Compound	Space group	System	Functional	Remark	Result	experimental value
CoO(OH)	No. 14	-	r2SCAN+rVV10	-	ΔH<sub>f</sub> -1.3 eV atom⁻¹	-
Mn<sub>2</sub>Co<sub>3</sub>NiSi<sub>2</sub>	No. 129	-	r²SCAN	-	net magnetic moment μ 1.3 μ_B/atom	-
Cu<sub>2</sub>Te<sub>3</sub>	No. 71	-	r2SCAN+rVV10	-	ΔH<sub>f</sub> 0.1 eV atom⁻¹	-
SrSiF<sub>6</sub>	No. 166	-	r²SCAN	-	net magnetic moment μ 0.0 μ_B/atom	-
Na2Sn(OH)6	R-3	-	r2SCAN+rVV10	-	density ρ 3.19 g/cm3; atomization energy per atom 3.91 eV atom⁻¹	density = 3.06 g/cm³
Ba5Mg2Th2O11	I4/mmm	-	r²SCAN	-	ΔH<sub>f</sub> -3.2 eV atom⁻¹	-
MnCo<sub>4</sub>P	No. 156	-	r²SCAN	-	maximum local magnetic moment 3.39 μ_B; μ<sub>0M</sub> 1.73 T; Fermi-level spin polarization magnitude 33 %; lowest energy among non-FM spin configurations, referenced to FM 98 meV per magnetic atom	-
CoBO<sub>3</sub>	No. 182	no spin	r2SCAN+U	-	ΔH<sub>f</sub> -1.8 eV atom⁻¹	-
Sr<sub>2</sub>RhH<sub>5</sub>	No. 129	-	PBE	-	density ρ 4.21 g/cm3; E<sub>hull</sub> (compound itself excluded from the hull) -14 meV per atom; atomization energy per atom 3.10 eV atom⁻¹	Sr2RhH5 (fluorite-type metal lattice, Fm-3m): density = 4.2 g/cm³
Na2TlBi	Fm-3m	-	r²SCAN	-	density ρ 6.82 g/cm3; E<sub>hull</sub> (compound itself excluded from the hull) -25 meV per atom; atomization energy per atom 2.01 eV atom⁻¹	-
KAu<sub>3</sub>S<sub>2</sub>	No. 166	-	r2SCAN+rVV10	-	average volume per atom 30 Å³/atom	-
cubic Ti<sub>3</sub>Sb	-	double counting: fixed, kelvin: 600	PBEsol+DMFT at 600 K with a fixed double counting, paramagnetic	-	gap in the paramagnetic DMFT spectral function 0.0 eV; mass enhancement m*/m from DFT+DMFT 1.3; γ per formula unit (DMFT) 23.2 mJ/(mol K²); largest long-time local moment (z component, paramagnetic DMFT) 0.3 μ_B; max. local √⟨m_z²⟩ (DMFT) 1.70 μ_B	Ti3Sb (Pm-3n): band gap = 0 eV (a metal, no gap)
Ba<sub>2</sub>HoBiO<sub>6</sub>	No. 225	-	PBE	-	density ρ 7.61 g/cm3; E<sub>hull</sub> (compound itself excluded from the hull) 10 meV per atom	-
tetragonal LiGdW<sub>2</sub>O<sub>8</sub>	No. 82	-	r2SCAN+U	the magnetic order is undecided	maximum local magnetic moment 6.89 μ_B; μ<sub>0M</sub> 0.54 T; lowest energy among non-FM spin configurations, referenced to FM 0.0 meV per magnetic atom	-
Mn3Co4Ge	I4/mmm	-	r²SCAN	-	average volume per atom 11 Å³/atom	-
Sm(OH)S·H<sub>2</sub>O	No. 8	-	r²SCAN	-	ΔH<sub>f</sub> -1.7 eV atom⁻¹	-